Calculated properties

Crystal & Space group & System & Theory & Remark & Result & observed \\
\hline
BeZn2Se2Te & P3m1 & - & r2SCAN & - & theoretical smallest direct gap 1.874 eV & - \\
CdInPSe & R3m & -4.5% uniaxial strain along [0001], other dimensions held & HSE06 & - & theoretical smallest direct gap 1.358 eV & - \\
ordered In0.25Al0.75N & R3m, No. 160 & +2.4% biaxial strain in the (0001) plane & TASK & - & theoretical smallest direct gap 2.460 eV & - \\
Mg4SSe3 & Pm-3m & at 9 GPa & HSE06 & - & theoretical smallest direct gap 3.010 eV & - \\
Cs2ZnF4 & I4/mmm, No. 139 & - & HSE06 & - & theoretical smallest direct gap 7.699 eV; shear modulus (Hill average) 13.99 GPa; Young's modulus (Hill average) 36.21 GPa; elastic constant C11 54.18 GPa; elastic constant C12 24.13 GPa; elastic constant C13 17.99 GPa & - \\
Cs3KRb2Au3I3 & Cm, No. 8 & - & HSE06 & - & theoretical smallest direct gap 3.637 eV & - \\
strontium telluride & P63/mmc, No. 194 & - & GLLB-SC & - & theoretical smallest direct gap 4.049 eV & SrTe (Fm-3m): smallest direct gap 3.6 eV (optical spectroscopy) \\
ordered In0.5Al0.5P & P-4m2, No. 115 & - & r2SCAN & - & theoretical smallest direct gap 2.127 eV & In0.5Al0.5P (alloy, F-43m): smallest direct gap 2.61 eV (film, 6e+17 carriers per cm³, p-type cladding layer in laser structure, photoreflectance) \\
Sr2TeI2 & P-3m1 & +2% biaxial strain in the (0001) plane & HSE06+D3 & - & theoretical smallest direct gap 4.179 eV; energy relative to the unstrained cell 3.552 meV/atom; mean in-plane stress, positive in tension 0.688 GPa & - \\
ordered Ga0.75Al0.25P0.5As0.5 & P3m1, No. 156 & +2.4% uniaxial strain along [1-100] & LDA & - & theoretical smallest direct gap 0.663 eV & - \\
indium arsenate & I41/amd, No. 141 & - & DD-RSH-CAM & - & theoretical smallest direct gap 5.218 eV & - \\
ordered In0.625Al0.375P & Cm, No. 8 & on the lattice of In5Al3As8 & HSE06 & - & theoretical smallest direct gap 1.486 eV & - \\
AlB2N3 & P63mc & at 8 GPa & HSE06 & - & theoretical smallest direct gap 6.714 eV & - \\
Cd3Zn2S4Se & R3m & -1.5% uniaxial strain along [11-20], other dimensions held & PBE0+SOC & - & theoretical smallest direct gap 2.267 eV; energy relative to the unstrained cell 1.590 meV/atom; uniaxial stress, positive in tension -1.440 GPa & - \\
KScPo2 & P63/mmc, No. 194 & - & PBEsol & - & theoretical smallest direct gap 1.001 eV & - \\
Li3Cl2At & Imm2, No. 44 & -1.2% biaxial strain in the (001) plane & r2SCAN+D3(BJ) & - & theoretical smallest direct gap 3.830 eV & - \\
Zn2Sb2O7 & C2/c, No. 15 & on the lattice of Zn2V2O7 & HSE06 & - & theoretical smallest direct gap 2.665 eV & - \\
AgHI2 & I4/mcm, No. 140 & on the lattice of KHI2 & DD-r2SCANH & - & theoretical smallest direct gap 2.643 eV & - \\
ordered Rb0.5K0.5Ba0.5Sr0.5Br3 & R3, No. 146 & - & PBEsol & - & theoretical smallest direct gap 4.528 eV & - \\
Ruddlesden–Popper Sr3Ti2O7 & - & - & GW (G0W0@r2SCAN) & - & theoretical smallest direct gap 4.012 eV & - \\
Ba4Hf3O10 & I4/mmm, No. 139 & - & DD-r2SCANH+SOC & - & theoretical smallest direct gap 6.229 eV & - \\
ordered Cd0.4Zn0.6S0.4Se0.6 & R3m, No. 160 & -1% biaxial strain in the (11-20) plane & HSE06 & - & theoretical smallest direct gap 1.765 eV; energy relative to the unstrained cell 1.616 meV/atom; mean in-plane stress, positive in tension -1.080 GPa & - \\
ordered BeSn0.5Ge0.5SbAs & C2, No. 5 & - & HISS & - & theoretical smallest direct gap 1.082 eV; hole mass (harmonic mean over directions) 0.163 m_e & - \\
Mg4BiAsN6 & Cm, No. 8 & - & B3LYP & - & theoretical smallest direct gap 2.829 eV & - \\
Ga2AlP2As & Cm, No. 8 & - & optB88-vdW & - & theoretical smallest direct gap 1.320 eV & - \\
MgTe & F-43m & -3% biaxial strain in the (111) plane, other dimensions held & DD-r2SCANH & - & theoretical smallest direct gap 4.138 eV & unstrained MgTe (F-43m): band gap 3.6 eV \\
WAlO4 & C2/m, No. 12 & - & HSE06 & - & theoretical smallest direct gap 2.395 eV & - \\
Pb3Hg2SSe4 & R3m, No. 160 & - & HSE06 & - & theoretical smallest direct gap 0.855 eV; hole mass (harmonic mean over directions) 0.648 m_e & - \\
KCuC2 & P42/mmc & - & mTASK & - & theoretical smallest direct gap 2.865 eV & - \\
KBiZr2O6 & P4mm & on the lattice of KBiTi2O6 & HSE06 & doubtful: it relaxed to a cell whose proportions differ from the given one's by over 8% & theoretical smallest direct gap 4.904 eV & - \\
ordered Sc0.5Al0.5N & R3m, No. 160 & at 6 GPa & HSE06 & - & theoretical smallest direct gap 4.420 eV & - \\
ordered Ba0.5Sr0.5Te & P4/mmm, No. 123 & +1% uniaxial strain along [001] & M06 & - & theoretical smallest direct gap 3.056 eV & - \\